First-principles data

enargite-type copper thiophosphate / GGA-PBE / volume: 18 Å³/atom [experimental value: volume = 17.52 Å³/atom (diffraction)]
Zr2Fe [I4/mcm] / GGA-PBEsol / volume: 18 Å³/atom [experimental value: volume = 19.01 Å³/atom (diffraction)]